First-principles data

* FrNbN2 in Fd-3m: PET-MAD-S 1.6 (machine-learned potential) (remark: without LO-TO splitting) highest-frequency Γ mode without LO–TO splitting 1019 cm^-1
* intermetallic WNi4 in No. 166: r²SCAN (remark: without LO-TO splitting) highest-frequency Γ mode without LO–TO splitting 280 cm^-1
* Ga3BNP3 in No. 38: GGA-PBEsol (remark: without LO-TO splitting) highest-frequency Γ mode without LO–TO splitting 734 cm^-1
* intermetallic Hf3Sn in No. 221, lattice parameters set to Ti3Sn values: GGA-PBEsol (remark: without LO-TO splitting) highest-frequency Γ mode without LO–TO splitting 223 cm^-1
* Rb2SnBrI3 in No. 71: GGA-PBEsol (remark: without LO-TO splitting) highest-frequency Γ mode without LO–TO splitting 115 cm^-1
* Xe in No. 194, pressurized to 1.5 GPa: sX-LDA (remark: without LO-TO splitting) highest-frequency Γ mode without LO–TO splitting 76 cm^-1
* aluminum indium phosphide (Al2InP3) in No. 182, biaxially strained by -1.2% in the (10-10) plane: PET-OMAD-S (machine-learned potential) (remark: without LO-TO splitting) highest-frequency Γ mode without LO–TO splitting 355 cm^-1
* wurtzite GaN in No. 186, +6.75% [1-100]/[11-20] shear strain: PBEsol+D4 (remark: without LO-TO splitting) highest-frequency Γ mode without LO–TO splitting 693 cm^-1 [measured: unstrained GaN (P63mc): highest zone-centre phonon = 692 cm⁻¹ (300 K, inelastic x-ray scattering)]
* Cs3SeO4F in P-43m, on the lattice of Cs3TeO4F: r²SCAN (remark: doubtful: two programs disagree under PBEsol; without LO-TO splitting) highest-frequency Γ mode without LO–TO splitting 837 cm^-1
* rock-salt ZrC in Fm-3m, -2% uniaxial strain along [111]: rev-vdW-DF2 (remark: without LO-TO splitting) highest-frequency Γ mode without LO–TO splitting 443 cm^-1 [measured: unstrained ZrC (Fm-3m): zone-centre TO phonon = 13 THz (zone-centre optical mode, TO and LO not distinguished)]
* intermetallic HfNi5 in No. 65, ε_biax = +3% in the (100) plane, all other strains zero: GGA-PBEsol (remark: without LO-TO splitting) highest-frequency Γ mode without LO–TO splitting 236 cm^-1
* intermetallic Au2AgZn in No. 123, pressurized to 8 GPa: HSE (remark: without LO-TO splitting) highest-frequency Γ mode without LO–TO splitting 191 cm^-1
* MgSiO3 in C2/m, +1.6% biaxial strain in the (001) plane: r²SCAN (remark: without LO-TO splitting) highest-frequency Γ mode without LO–TO splitting 1038 cm^-1 [measured: unstrained MgSiO3 (R-3): highest zone-centre phonon = 802 cm⁻¹ (powder, 293 K, Raman spectroscopy)]
* Si2Te3 in No. 166: r2SCAN+rVV10 (remark: without LO-TO splitting) highest-frequency Γ mode without LO–TO splitting 332 cm^-1
* WO3 in P4/nmm, +1.5% shear strain between [001] and [110]: r²SCAN (remark: without LO-TO splitting) highest-frequency Γ mode without LO–TO splitting 1055 cm^-1
* Hf2S3Te in No. 156: r2SCAN+rVV10 (remark: without LO-TO splitting) highest-frequency Γ mode without LO–TO splitting 319 cm^-1
* InAlPSb in No. 160, +1.2% axial strain in the [1-100] direction: MACE-MPA-0 (machine-learned potential) (remark: without LO-TO splitting) highest-frequency Γ mode without LO–TO splitting 403 cm^-1
* cesium potassium chloride (CsK3Cl4) in No. 65: GGA-PBEsol (remark: without LO-TO splitting) highest-frequency Γ mode without LO–TO splitting 157 cm^-1
* intermetallic CoAl in No. 191: r²SCAN (remark: without LO-TO splitting) highest-frequency Γ mode without LO–TO splitting 398 cm^-1
* monoclinic NiP2 in No. 15, biaxially strained by +1.5% in the (010) plane: PET-OMat-S (machine-learned potential) (remark: without LO-TO splitting) highest-frequency Γ mode without LO–TO splitting 443 cm^-1
* Nb5Pd in Cmmm, -1% biaxial strain in the (010) plane: GGA-PBEsol (remark: without LO-TO splitting) highest-frequency Γ mode without LO–TO splitting 250 cm^-1
* VCu3 in Fm-3m: SevenNet-l3i5 (machine-learned potential) (remark: without LO-TO splitting) highest-frequency Γ mode without LO–TO splitting 256 cm^-1
* yttrium chromium fluoride (YCrF6) in No. 148, ε_biax = -4.5% in the (0001) plane, all other strains zero: r²SCAN (remark: without LO-TO splitting) highest-frequency Γ mode without LO–TO splitting 627 cm^-1
* intermetallic TaRuCo in No. 194, -1.5% axial strain in the [0001] direction: HSE (remark: without LO-TO splitting) highest-frequency Γ mode without LO–TO splitting 301 cm^-1
* ZrSnS2Te2 in P3m1, -0.75% uniaxial strain along [11-20]: rVV10 (remark: without LO-TO splitting) highest-frequency Γ mode without LO–TO splitting 284 cm^-1
* ScZrN in P-6m2: HSE (remark: without LO-TO splitting) highest-frequency Γ mode without LO–TO splitting 550 cm^-1
* LaIr2B2N in I4/mmm: LDA (remark: without LO-TO splitting) highest-frequency Γ mode without LO–TO splitting 1153 cm^-1
* intermetallic Sc3Cu2Zn in No. 123: GGA-PBEsol (remark: without LO-TO splitting) highest-frequency Γ mode without LO–TO splitting 237 cm^-1
* Cd2HgMg2S5 in R3m: r²SCAN (remark: without LO-TO splitting) highest-frequency Γ mode without LO–TO splitting 389 cm^-1
* CN6O in No. 62, pressurized to 2 GPa: HSE06+D3(BJ) (remark: without LO-TO splitting) highest-frequency Γ mode without LO–TO splitting 2370 cm^-1
* indium chloride (InCl3) in No. 148, pressurized to 3 GPa: LDA (remark: without LO-TO splitting) highest-frequency Γ mode without LO–TO splitting 309 cm^-1
* indium gallium aluminum antimonide (InGa4AlSb6) in No. 156: r²SCAN (remark: without LO-TO splitting) highest-frequency Γ mode without LO–TO splitting 321 cm^-1